Crystal & Symmetry & System & measured & Method & Remark & Result \\
\hline
ordered Mg0.5Zn0.5S & No. 115 & - & - & HSE06 & - & lattice thermal conductivity along the a axis at 300 K from the Boltzmann transport equation with HSE06 18.71 W m-1 K-1; phononic thermal conductivity κph parallel to the crystallographic b axis at 300 K from the BTE at the HSE06 level 18.71 W m-1 K-1; κL along c at 300 K (HSE06, phonon BTE) 14.93 W m-1 K-1; Λ at κ_cum/κL = 0.5 (HSE06 phonon BTE, 300 K) 90.8 nm; HSE06-BTE average κ_lat at 300 K with no isotope scattering 18.40 W m-1 K-1; four-phonon scattering fraction for heat-carrying phonons at 300 K (BTE, HSE06) 9.3 % \\
copper zinc indium sulfide (Cu2ZnIn2S5) & No. 8 & - & - & r2SCAN & - & e-ph coupling parameter for 0.1 doped holes per atom using the r²SCAN functional 0.19; Allen–Dynes log-average phonon frequency (0.1 holes/atom, r2SCAN) 12.6 meV; Tc (anisotropic, r2SCAN, 0.1 holes/atom) 0.0 K; r2SCAN Tc for p-type doping of 0.1 holes per atom 0.0 K \\
MoBe3 intermetallic & No. 166 & (10-11) slab & - & r2SCAN & - & WF 4.81 eV \\
BiNiO(AsO4) & No. 2 & - & - & r2SCAN & without scattering by spins & a-axis lattice thermal conductivity at 300 K (r2SCAN, phonon BTE) 5.24 W m-1 K-1; BTE-calculated b-direction phonon thermal conductivity κph at 300 K in r2SCAN 4.65 W m-1 K-1; lattice thermal conductivity along the c axis at 300 K (BTE, r2SCAN) 4.88 W m-1 K-1; mean κ_lat at 300 K with no phonon–isotope scattering (r2SCAN phonon BTE) 4.89 W m-1 K-1; r2SCAN-BTE phonon thermal conductivity at 300 K, maximised over all directions 5.62 W m-1 K-1 \\
titanium niobium carbide (Ti2NbC) & No. 12 & - & - & r2SCAN & - & r2SCAN pairing gap variation over the Fermi surface, with spin-orbit correction if any 88 %; intrinsic London penetration depth from r²SCAN, with any correction for spin-orbit coupling 60 nm; clean-limit coherence length (r2SCAN, with any SOC correction) 77 nm; λ⟨ω²⟩ (r2SCAN, with any SOC correction) 414 meV²; electron-phonon-coupling-weighted log-average phonon energy 16.4 meV \\
niobium aluminum carbide (Nb3AlC2) & No. 194 & (0001) slab & - & r²SCAN+rVV10 & - & surface energy γ 2.67 J/m² \\
Sc9Al3N2 & P-3m1 & (10-11) surface & - & r2SCAN & - & surface energy γ 1.40 J/m² \\
bismuth titanium oxide (Bi2TiO5) & No. 36 & - & - & r2SCAN & - & heat of formation -2.07 eV/atom \\
Cd4TeSeS2 & No. 82 & - & - & HSE06 & - & calculated smallest direct band-gap energy Eg,dir 1.68 eV; calculated energy gap including spin-orbit interaction 1.55 eV \\
SrSn3Se4 & Pm & (11-1) surface & - & r2SCAN & - & surface energy γ 0.28 J/m² \\
manganese vanadium sulfide (MnVS3) & No. 2 & - & - & r2SCAN & - & incompressibility 59 GPa \\
1T-ZrSe2 & No. 164 & - & - & r²SCAN+D4 with the gap of HSE06, with independent particles & - & extinction coefficient κ of the film at a wavelength of 193 nm 2.21; film RI at 193 nm 2.02 \\
Li3Ni2Al3 & P-62m & - & - & r2SCAN & - & volumetric mass density 3.32 g cm⁻³; ΔE vs. competing phases 41 meV/atom; DOS at EF 0.35 per eV per atom \\
nickel aluminum germanide (Ni6AlGe) & No. 123 & - & - & r2SCAN & - & shear modulus μ 104 GPa; Young's modulus 268 GPa \\
ordered W0.875Mo0.125 & No. 229 & - & - & r2SCAN & - & heat of formation 0.01 eV/atom \\
double perovskite Cs2NaBiBr6(210) & - & - & - & r²SCAN+rVV10 & - & surface energy γ 0.25 J/m² \\
CuIn3Sb2Te2 & No. 115 & carriers: electrons & - & HSE06 with spin-orbit coupling where it matters, over all directions & - & electron effective mass 0.05 mₑ \\
strontium nitride (SrN2) & No. 139 & - & bulk modulus 78 GPa (298 K, synchrotron powder XRD in a diamond-anvil cell) & r2SCAN & - & incompressibility 75 GPa \\
Cd2HfO4 & C2/m & temperature: 300 & - & Boltzmann equation in the hybrid HSE06 & - & average κL at 300 K (HSE06, BTE) 6.96 W m-1 K-1; κL along the lowest-κ direction at 300 K (HSE06, BTE) 3.57 W m-1 K-1; anisotropy factor κ_lat(max)/κ_lat(min) at T = 300 K from the BTE with the HSE06 hybrid functional 2.74; mean relative phonon linewidth at 300 K (BTE, HSE06) 3.05 %; proportion of lattice thermal conductivity due to interband phonon tunnelling at 300 K (Boltzmann transport, HSE06) 4.22 % \\
Rb2NdAs5O15 & No. 9 & - & - & DD-r²SCANH & 4f levels left out & calculated Eg 7.34 eV \\
ScMn6Sn6 intermetallic & No. 191 & - & - & r2SCAN & - & volumetric mass density 7.41 g cm⁻³; ΔE vs. competing phases 3 meV/atom; DOS at EF 0.54 per eV per atom \\
titanium tin oxide (TiSn9O20) & No. 12 & - & - & Boltzmann equation in r²SCAN & - & ratio of maximum to minimum directional lattice thermal conductivity at 300 K from the Boltzmann transport equation with the r2SCAN functional 1.40; κ_lat along the lowest-conductivity axis (T = 300 K, BTE, r²SCAN) 20.04 W m-1 K-1; average frequency-normalised phonon broadening at 300 K at the r2SCAN level 1.0 %; average lattice thermal conductivity at 300 K from the Boltzmann transport equation with r2SCAN 23.86 W m-1 K-1 \\
ordered AuTe0.5S0.5 & No. 8 & - & - & phonons at Γ and the response to a field (r²SCAN) & - & AMSET input static dielectric constant ε0 13.4; effective polar optical phonon energy 23 meV \\
Ca3Ga4O9 & Cmm2 & (110) surface & - & r2SCAN & - & ionization potential (IP) 5.90 eV \\